According to DFT (LDA), tetragonal Ru4NiAu in P4/mmm has a calculated band gap of 0.0 eV. According to DFT-HSE06, orthorhombic SrPtO3 in Imma (+2% biaxial strain parallel to (100), zero out-of-plane strain) has a calculated band gap of 1.4 eV. According to DFT-r2SCAN, orthorhombic Ta2Mn2IrRh3 in Fmmm (remark: doubtful: it relaxed to a cell whose proportions differ from the given one's by over 8%) has a calculated band gap of 0.0 eV. According to DFT-HSE06, orthorhombic TiVW2 in Cmmm has a calculated band gap of 0.0 eV. Experiment gives Al2O3 (C2/m) a band gap of 7.4 eV (θ). According to MS-B86bl, theta-Al2O3 has a calculated band gap of 5.3 eV. At the r²SCAN+SOC level, rhombohedral Li4SrAs2 in R-3m shows a calculated band gap of 1.2 eV. At the HISS level, ZnGeO3 in R-3 (on the lattice of ZnSnO3) shows a calculated band gap of 3.9 eV. At the TM level, rhombohedral ordered TiNiGe0.5Si0.5 in R3m (keeping the Ti2Pt2GeSi lattice) shows a calculated band gap of 0.5 eV. At the DFT (LDA) level, V2MoCo9 in P-3m1 shows a calculated band gap of 0.0 eV. At the DFT-HSE06 level, orthorhombic GaAl2B2N5 in Imm2 shows a calculated band gap of 4.0 eV. At the DFT-PBEsol level, tetragonal B2PSb in P-4m2 shows a calculated band gap of 0.5 eV. At the DFT (LDA) level, In4Ga3P3As4 in R3m (+3% uniaxial strain along [0001]) shows a calculated band gap of 0.0 eV. At the DFT-HSE06 level, hexagonal NaGeAs in P63mc shows a calculated band gap of 0.8 eV. According to HSEsol, orthorhombic LaYPtRh in Amm2 has a calculated band gap of 0.0 eV. At the DFT-HSE06 level, tetragonal ordered Mg0.5Cd0.25Hg0.25Se in I-4 shows a calculated band gap of 2.0 eV. According to DFT (LDA), trigonal Mg2Zn4Se3Te3 in P3m1 has a calculated band gap of 0.5 eV. At the DD-RSH-CAM level, rhombohedral perovskite BiAlO3 shows a calculated band gap of 4.7 eV. At the DFT-HSE06 level, orthorhombic Zr2Nb2CB3 in Cmmm shows a calculated band gap of 0.0 eV. According to DFT (LDA), CuAl4InO8 in R3m (on the lattice of CuAl4GaO8) has a calculated band gap of 0.7 eV. At the r²SCAN+D3(BJ) level, Rb4KH5 in R-3m (-3% biaxial strain in the (0001) plane, other dimensions held) shows a calculated band gap of 3.3 eV. According to DFT-HSE06, Nb3V2Cr in Cmmm (+1.2% biaxial strain in the (001) plane) has a calculated band gap of 0.0 eV. According to DFT-HSE06, monoclinic Mg2PbHg3Se3Te3 in Cm has a calculated band gap of 1.3 eV. According to mTASK, rhombohedral ordered Mg0.5Cd0.5Se in R3m (uniaxial [0001] strain of -1.2%) has a calculated band gap of 3.2 eV. At the DFT-HSE06 level, CuAg2C3N3S3 in Cm shows a calculated band gap of 3.3 eV. At the LDA (VWN) level, HfSnO4 in Cmmm shows a calculated band gap of 2.3 eV. According to DFT-PBEsol, CdN6 in C2 (+1.2% uniaxial strain along [100]) has a calculated band gap of 2.5 eV. At the DFT-HSE06 level, tetragonal V2Nb2CN3 in P4mm (keeping the Ti2Nb2CN3 lattice) shows a calculated band gap of 0.0 eV. At the DFT-HSE06 level, trigonal CsNaCrCl6 in P312 (remark: doubtful: the run may have ended in a false, metastable or unconverged electronic or spin state) shows a calculated band gap of 0.0 eV. Measurements on In0.5Ga0.5N (alloy, wurtzite, P63mc) find a band gap of 1.75 eV (film, 295 K, optical absorption). At the HISS level, InGaN2 in R3m shows a calculated band gap of 2.0 eV. According to DFT-PBEsol, rhombohedral K3TaSeTe3 in R3m (uniaxial [1-100] strain of +2.4%, laterally clamped) has a calculated band gap of 1.3 eV. At the DFT-HSE06 level, orthorhombic AgGaSeTe in I212121 shows a calculated band gap of 1.3 eV. According to DFT-HSE06, In3AlSb3As in Cm has a calculated band gap of 0.7 eV.